Simulation summary

Task: estimate the GGA-PBEsol result for LaAlP2 (P3m1).
Answer: density 3.504 g/cc, mean NN distance 2.479 Å, unit-cell edge length a 4.145 Å, unit-cell parameter c 7.256 Å and average distance from the La site to its 4 nearest neighbors 2.777 Å

Task: estimate the GGA-PBE result for Hf4VCN4 (R3m).
Answer: density 12.25 g/cc, mean NN distance 2.227 Å, unit-cell edge length a 3.191 Å, unit-cell parameter c 38.41 Å and average distance from the V site to its 6 nearest neighbors 2.171 Å

Task: estimate the GGA-PBEsol result for CsCu₂I₃ (Cmcm).
Answer: density 5.138 g/cc, mean NN distance 2.791 Å, unit-cell edge length a 11.35 Å, unit-cell edge length b 13.62 Å, unit-cell parameter c 5.358 Å and average I-site bond length (first coordination sphere) 2.624 Å
Experiment gives it a density of 5.01 g/cm³ (single crystal) and a = 10.548, b = 13.172, c = 6.097 Å (diffraction, on the paper's own axes).

Q: What does GGA-PBEsol give for PbTaTe3 (P63/mmc)?
A: The density is 8.860 g/cc, the mean NN distance is 2.932 Å, the unit-cell edge length a is 7.621 Å, the unit-cell parameter c is 5.745 Å and the average distance from the Pb site to its 12 nearest neighbors is 3.661 Å.

Q: What does GGA-PBEsol give for B2 MgY?
A: The density is 3.542 g/cc, the mean NN distance is 3.255 Å, the unit-cell edge length a is 3.758 Å and the average distance from the Y site to its 8 nearest neighbors is 3.255 Å.
When it is measured, a = 3.797 Å (diffraction).

Q: What does GGA-PBEsol give for AlNbO₈Si₂ (I4̄m2)?
A: The density is 4.330 g/cc, the mean NN distance is 1.685 Å, the unit-cell edge length a is 6.249 Å, the unit-cell parameter c is 5.973 Å and the average distance from the Al site to its 8 nearest neighbors is 2.104 Å.

Task: estimate the GGA-PBE result for ordered Sc₀.₅Al₀.₅N (P4/mmm).
Answer: density 4.066 g/cc, mean NN distance 2.166 Å, unit-cell edge length a 3.063 Å, unit-cell parameter c 4.351 Å and average distance from the Al site to its 6 nearest neighbors 2.169 Å

Q: What does GGA-PBEsol give for CuH₂NaO₂ (Pm)?
A: The density is 3.542 g/cc, the mean NN distance is 1.361 Å, the unit-cell edge length a is 3.053 Å, the unit-cell edge length b is 3.704 Å, the unit-cell parameter c is 5.211 Å and the lattice angle β of the conventional cell is 106.5 deg.

Q: What does GGA-PBEsol give for BaCd₂S₃ (Cmmm)?
A: The density is 4.693 g/cc, the mean NN distance is 2.627 Å, the unit-cell edge length a is 5.199 Å, the unit-cell edge length b is 15.07 Å, the unit-cell parameter c is 4.139 Å and the average distance from the Ba site to its 8 nearest neighbors is 3.287 Å.

Q: What does r²SCAN give for Zr2WSiO8 (R3m)?
A: The density is 2.779 g/cc, the mean NN distance is 1.779 Å, the unit-cell edge length a is 5.944 Å, the unit-cell parameter c is 30.61 Å and the average distance from the Zr site to its 4 nearest neighbors is 1.970 Å.

Task: estimate the GGA-PBEsol result for BiCuLi₂ (Fm3̄m).
Answer: density 7.241 g/cc, mean NN distance 2.773 Å, unit-cell edge length a 6.405 Å and average distance from the Bi site to its 8 nearest neighbors 2.773 Å

Task: estimate the r²SCAN result for Al₂Nb (Fm3̄m).
Answer: density 4.043 g/cc, mean NN distance 2.696 Å, unit-cell edge length a 6.226 Å and average distance from the Nb site to its 8 nearest neighbors 2.696 Å

Task: estimate the GGA-PBE result for Zn2SSe (R3m).
Answer: density 4.603 g/cc and mean NN distance 2.388 Å

Task: estimate the GGA-PBEsol result for CoRhAl (P3m1).
Answer: density 8.277 g/cc, mean NN distance 2.502 Å, unit-cell edge length a 2.697 Å, unit-cell parameter c 6.015 Å and average distance from the Rh site to its 12 nearest neighbors 2.635 Å

Q: What does GGA-PBE give for Al₂CO (R3m)?
A: The density is 2.924 g/cc, the mean NN distance is 1.924 Å, the unit-cell edge length a is 3.247 Å, the unit-cell parameter c is 15.29 Å and the average distance from the Al site to its 4 nearest neighbors is 1.967 Å.
Experiment gives Al2CO (wurtzite type, P63mc) a density of 3.09 g/cm³ (X-ray density, x-ray diffraction).

Task: estimate the GGA-PBE result for Hg4SSeTe2 (R3m).
Answer: density 7.399 g/cc, mean NN distance 2.725 Å, unit-cell edge length a 4.526 Å and average distance from the Hg site to its 4 nearest neighbors 2.775 Å